Simulation summary

* In2AlPSb2 in Cm, 2 GPa: HSE06 (remark: without LO-TO splitting) highest optical phonon frequency at Γ 428 1/cm
* Ga5P4As in Imm2: GFN1-xTB (tight binding) (remark: without LO-TO splitting) highest optical phonon frequency at Γ 338 1/cm
* CO2 in R-3m, 3 GPa: r²SCAN+D3(BJ) (remark: without LO-TO splitting) highest optical phonon frequency at Γ 2349 1/cm [experimental value: CO2 (alpha-CO2 (cubic), Pa-3): highest zone-centre phonon 2344 cm⁻¹ (film, 65 K, infrared transmission spectroscopy)]
* WRuAg2 in Ama2: PBEsol (remark: without LO-TO splitting) highest optical phonon frequency at Γ 230 1/cm
* Sc6Cr2InS3 in C2/m: PBEsol (remark: not the ground state; without LO-TO splitting) highest optical phonon frequency at Γ 369 1/cm
* In2C in P63/mmc: HSE06 (remark: without LO-TO splitting) highest optical phonon frequency at Γ 481 1/cm
* KN3 in P4/mmm: PBEsol (remark: without LO-TO splitting) highest optical phonon frequency at Γ 2179 1/cm [experimental value: KN3 (I4/mcm): highest zone-centre phonon 2030 cm⁻¹ (powder, IR spectroscopy)]
* BaCaPbBi in Pmmm: HSE06 (remark: without LO-TO splitting) highest optical phonon frequency at Γ 137 1/cm